At the r2SCAN-L level, fangite (Tl3AsS4) shows a lattice parameter a of 9.072 Å, a lattice constant b of 11.007 Å and a c of 9.238 Å. Experiment gives it a = 8.894, b = 10.855, c = 9.079 Å (diffraction, on the paper's own axes).